First-principles data

Crystal  Symmetry  System  Functional  Remark  Result  lab value
aluminum thiophosphate  I-4, #82  +1% biaxial strain in the (001) plane  OFR2  -  V/N 22.2 Å^3/atom  unstrained AlPS4 (P222): volume 23.99 Å³/atom (diffraction)
β-germanium(IV) nitride  P6<sub>3</sub>/m, #176  -3% biaxial strain in the (10-10) plane, other dimensions held  DFT-HSE06  -  calculated smallest valence-to-conduction band gap at the same k-point 4.303 eV  -
F<sub>4</sub>LaO<sub>4</sub>Y<sub>3</sub>  I4mm, #107  -  DFT-PBEsol  -  V/N 13.8 Å^3/atom  -
ordered Sn<sub>0.5</sub>Ge<sub>2.5</sub>N<sub>4</sub>  F-43m, #216  -1.6% biaxial strain in the (001) plane  HISS  -  calculated energy gap 3.91 eV  -
BaYSe2F  P4/mmm  -3% biaxial strain in the (001) plane  QSGW  -  calculated energy gap 3.08 eV  -
OY<sub>3</sub>  P6<sub>3</sub>22, #182  -  DFT-r2SCAN  -  V/N 23.4 Å^3/atom  -
CoF<sub>6</sub>Sr  R-3m, #166  -  DFT-PBEsol  doubtful  V/N 12.0 Å^3/atom  -
ordered Cd<sub>0.125</sub>Zn<sub>0.875</sub>S<sub>0.625</sub>Se<sub>0.375</sub>  P3m1, #156  -  sX-LDA  -  calculated smallest valence-to-conduction band gap at the same k-point 2.134 eV  -
In<sub>7</sub>P<sub>6</sub>Sb  R3m, #160  +3% shear strain between [1-100] and [11-20]  DFT-HSE06  -  strain energy 2.847 meV per atom; shear stress τ 1.133 GPa  -
Ca<sub>2</sub>F<sub>2</sub>S  P-3m1, #164  +1.5% shear strain between [0001] and [1-100]  DFT-r2SCAN  -  avg. NN distance r<sub>NN</sub> 2.433 Å; minimum first-shell distance around S 2.809 Å; longest S–X distance (X = first-shell neighbor) 2.833 Å  -
ordered K<sub>0.5</sub>Na<sub>0.5</sub>AgTe  P-3m1, #164  -  HLE17  -  m<sub>h</sub>* (harmonic average over directions) 0.280 m₀  -
As<sub>2</sub>In<sub>5</sub>NP<sub>2</sub>  R3m, #160  -0.8% biaxial strain in the (0001) plane  DFT-PBEsol  -  min. optical phonon freq. at Γ (imag. as negative) 30.60 cm-1  -
gallium monoxide  Immm, #71  -  DFT (LDA)  -  V/N 13.2 Å^3/atom  -
PNO  I212121  -1% biaxial strain in the (010) plane  DFT (LDA)  -  calculated smallest valence-to-conduction band gap at the same k-point 5.503 eV  -
barium peroxide  Cmcm, #63  -  DFT-HSE06  -  calculated energy gap 4.15 eV  -
PtRh<sub>4</sub>  I4/m, #87  -  DFT-r2SCAN  -  calculated energy gap 0.00 eV  -
AlO<sub>4</sub>W  C2/m, #12  +3% shear strain between [100] and [010]  DFT-PBEsol  -  min. optical phonon freq. at Γ (imag. as negative) 154.7 cm-1  -
Ga<sub>4</sub>Mn  Im-3m, #229  +1% biaxial strain in the (111) plane  DFT-PBEsol  -  net magnetic moment μ 0.00 μB/atom  -
Au<sub>2</sub>Si<sub>2</sub>Sr  I4/mmm, #139  -  rSCAN  doubtful: it includes the strain energy of another functional's geometry  formation energy from the elements -0.50 eV per atom  -
ordered In<sub>0.5</sub>Al<sub>0.25</sub>Ga<sub>0.25</sub>S<sub>0.5</sub>Te<sub>0.25</sub>Se<sub>0.25</sub>  Pm, #6  -  DFT (LDA)  -  formation energy from the elements -0.52 eV per atom  -
Ga6P5As  Pmm2  -  DFT-PBEsol  -  calculated smallest valence-to-conduction band gap at the same k-point 1.368 eV  -
PtNiAl2  P4/mmm  -  TPSS  -  density of states within about 0.2 eV of the Fermi energy 0.366 states/eV per atom; mean Fermi speed 7.316 10⁵ m/s  -
NiO<sub>2</sub>Rb<sub>2</sub>  I4/mmm, #139  -  DFT-PBEsol  -  calculated energy gap 0.91 eV  -
N<sub>5</sub>Nb<sub>2</sub>TaTi<sub>2</sub>  P3m1, #156  -  BEEF-vdW  -  density of states within about 0.2 eV of the Fermi energy 0.537 states/eV per atom  -